Computed values

compound & symmetry & case & theory & remark & result & observed \\
\hline
SnPb$_{3}$S$_{4}$ & P4/mmm & - & PBEsol0 & - & theoretical lowest direct bandgap 0.971 eV & - \\
PtTiRb$_{4}$Br$_{12}$ & P$\bar{3}$m1 & - & PBEsol & - & E$_{form}$ -1.4 eV atom⁻¹ & - \\
HfSnO$_{4}$ & Cmmm & on the lattice of SnGeO4 & PBEsol & without LO-TO splitting & highest Γ-point phonon frequency 937 1/cm & - \\
half-Heusler SnCuMg & - & - & r2SCAN & - & atomic volume 20 Å3/atom & volume 20.09 Å³/atom (diffraction) \\
titanium orthosilicate & Cmmm & +0.5% biaxial strain in the (001) plane & r2SCAN & - & electron effective mass 0.91 m_0 & - \\
B1 zinc(II) oxide & - & +2% biaxial strain in the (111) plane, other dimensions held & PBE0@PBE & - & theoretical lowest direct bandgap 3.626 eV & unstrained ZnO (P63mc): band gap 3.37 eV (powder, 10 K, photoluminescence) \\
wurtzite BAs & P63mc & - & r2SCAN & - & theoretical lowest direct bandgap 2.433 eV & BAs (zinc blende, F-43m): smallest direct gap 4.12 eV (300 K, spectroscopic ellipsometry) \\
SnNi$_{2}$Nb$_{8}$Si & P422 & - & PBEsol & - & N(E) within ~0.4 eV of E$_{F}$ 0.865 states/eV per atom & - \\
chalcopyrite BeSnAs2 & I-42d & -0.5% uniaxial strain along [110] & PET-OMAD-S+D3(BJ) (machine-learned potential) & without LO-TO splitting & highest Γ-point phonon frequency 563 1/cm & - \\
Ca6BiSbN2 & Fm-3m & - & AM05 & - & theoretical lowest direct bandgap 0.283 eV & - \\
FeSi-type RuSi & P213 & +3% uniaxial strain along [111] & PBE & - & strain energy 11.73 meV/atom; uniaxial stress (tension positive) 9.330 GPa & - \\
HfZr3O8 & Pmmm & - & HSE06 & - & theoretical lowest direct bandgap 5.018 eV & - \\
Ge3Si & P-6m2 & - & HSE06 & - & theoretical lowest direct bandgap 0.560 eV & - \\
CdCuO2 & P21/m & - & MACE-MPA-0 (machine-learned potential) & - & atomic volume 14 Å3/atom & - \\
RhPtAl2 & C2/m & on the lattice of RhCuAl2 & PBEsol & - & N(E) within ~0.2 eV of E$_{F}$ 0.524 states/eV per atom; Fermi velocity averaged over the Fermi surface 5.610 10⁵ m/s & - \\
VTiK$_{6}$O$_{7}$ & Pc & - & PBE+U & - & E$_{form}$ -2.3 eV atom⁻¹ & - \\